First-principles data

## alpha-Si₃N₄ in P31c, substitutional S impurity at the N site (S(N)) (site 4 of 4), 1 in 16
PBE+D3 results
remark: doubtful: the moment doesn't fit the electron count, so bands are partly filled on this k-mesh
calculated largest gap near E_F: 3.967 eV
calculated occupied-unoccupied gap: 0.000 eV
measured: undoped Si3N4 (P31c): optical gap 5.6 eV (powder, diffuse reflectance edge)

## SnSSe in P2₁/m
r²SCAN+D3(BJ) results
calculated largest gap near E_F: 1.070 eV
calculated occupied-unoccupied gap: 1.070 eV
measured: SnSSe (alloy, P-3m1): band gap 1.59 eV (nanostructure, diffuse reflectance)

## SnC in P6₃mc
PBE results
calculated largest gap near E_F: 1.236 eV
calculated occupied-unoccupied gap: 1.236 eV

## WSeS, substitutional As impurity at the Se site (As(Se)) in a sheet, 14.3% As
HSE06 results
remark: doubtful: the k-mesh, or the interpolation on it, may be too coarse
calculated largest gap near E_F: 1.990 eV
total magnetic moment per cell: 1 μB
maximum atom-resolved spin moment: 0.109 μB

## HAl5O8 in P63mc
PBE0 results
calculated largest gap near E_F: 7.744 eV
calculated occupied-unoccupied gap: 7.744 eV

## benitoite (BaTiSi₃O₉), neutral Ti-on-Si antisite (Ti(Si)), 28-atom cell
r²SCANh results
calculated largest gap near E_F: 4.613 eV
calculated occupied-unoccupied gap: 4.613 eV

## Mg₂SnSe₃ in Immm, substitutional Bi impurity at the Sn site (Bi(Sn)), 1 in 5
HSE06 results
calculated largest gap near E_F: 1.178 eV
calculated occupied-unoccupied gap: 0.000 eV

## NaInSe₂ in R3̄m
RPBE results
calculated largest gap near E_F: 1.295 eV
calculated occupied-unoccupied gap: 1.295 eV

## RbCl in Cmmm, substitutional Ba impurity at the Rb site (Ba(Rb)), under -1.2% of biaxial strain in the (110) plane, 25% Ba
PBEsol results
calculated largest gap near E_F: 4.645 eV
calculated occupied-unoccupied gap: 0.000 eV
measured: undoped RbCl (Fm-3m): band gap 8.3 eV

## altaite (PbTe), substitutional Br impurity at the Te site (Br(Te)), 1 in 16
LDA results
calculated largest gap near E_F: 0.262 eV
calculated occupied-unoccupied gap: 0.000 eV
measured: undoped PbTe (cubic, Fm-3m): band gap 0.29 eV (300 K)

## InGa₂BP₄ in Pmm2
r2SCAN results
calculated largest gap near E_F: 0.699 eV
calculated occupied-unoccupied gap: 0.699 eV

## MgZn2O3 in P1, neutral Zn vacancy (site 1 of 4), 24-atom cell
PBE results
calculated largest gap near E_F: 1.623 eV
calculated occupied-unoccupied gap: 0.000 eV
measured: MgZn2O3 (alloy, P63mc): band gap 3.99 eV (film, optical transmission)

## Ga₂AlN₃ in P3m1, substitutional Ti impurity at the Ga site (Ti(Ga)) (site 3 of 4), 1 in 16
r2SCAN results
calculated largest gap near E_F: 2.998 eV
calculated occupied-unoccupied gap: 0.000 eV
measured: Ga2AlN3 (alloy, P63mc): band gap 4.09 eV (film, photoluminescence peak)

## Bi₄Sb₂Te₉, substitutional Ti impurity at the Sb site (Ti(Sb)) in a sheet, 1 in 4
HSE06 results
remark: doubtful
calculated largest gap near E_F: 1.166 eV
calculated occupied-unoccupied gap: 1.166 eV

## Ge₅SiN₈ in I4̄, substitutional S impurity at the N site (S(N)) (next to 3 Ge), 1 in 16
r2SCAN results
calculated largest gap near E_F: 1.624 eV
calculated occupied-unoccupied gap: 0.000 eV

## Bi2Sb2Se3Te3, neutral Te vacancy (next to 3 Sb) in a sheet, 20-atom cell
HSE06@PBE results
calculated largest gap near E_F: 0.727 eV
calculated occupied-unoccupied gap: 0.306 eV

## YbMg₂SbBi in P3m1, substitutional K impurity at the Yb site (K(Yb)), 25% K
r²SCAN+rVV10 results
remark: 4f levels left out
calculated largest gap near E_F: 1.191 eV
calculated occupied-unoccupied gap: 0.000 eV

## CaF2 in Fm-3m, Se substituting for F, 1 in 16
PBE0 results
remark: doubtful: the cells may differ in a second way, such as a distortion that only some of them made, so their differences needn't come from the stated change
calculated largest gap near E_F: 5.495 eV
calculated occupied-unoccupied gap: 0.000 eV
measured: undoped CaF2 (fluorite, Fm-3m): band gap 12.2 eV (low temperature)

## Y₃Sc₄N₇ in R3m, substitutional Sr impurity at the Y site (Sr(Y)) (site 3 of 3), 1 in 9
r2SCAN results
calculated largest gap near E_F: 0.512 eV
calculated occupied-unoccupied gap: 0.000 eV

## ScInAl2S6 in R3, Hg substituting for Al (site 1 of 2), 1 in 8
LDA results
calculated largest gap near E_F: 1.712 eV
calculated occupied-unoccupied gap: 0.000 eV

## CdAl₂Te₄ in I4₁/amd, substitutional Ag impurity at the Cd site (Ag(Cd)), 1 in 4
PW91 results
calculated largest gap near E_F: 0.643 eV
calculated occupied-unoccupied gap: 0.000 eV

## Mg₂SnSiN₄ in I4̄, substitutional Cu impurity at the Mg site (Cu(Mg)) (site 1 of 2), 1 in 8
PBEsol results
remark: doubtful: the moment doesn't fit the electron count, so bands are partly filled on this k-mesh
calculated largest gap near E_F: 0.986 eV
calculated occupied-unoccupied gap: 0.000 eV

## Hf₃ZrO₈ in P4̄2m, neutral Hf self-interstitial (Hfᵢ), 24-atom cell
HSE06 results
calculated largest gap near E_F: 3.039 eV
calculated occupied-unoccupied gap: 1.660 eV

## monoclinic CaC₂-II, substitutional P impurity at the C site (P(C)), 1 in 16
PBEsol results
calculated largest gap near E_F: 1.210 eV
calculated occupied-unoccupied gap: 0.000 eV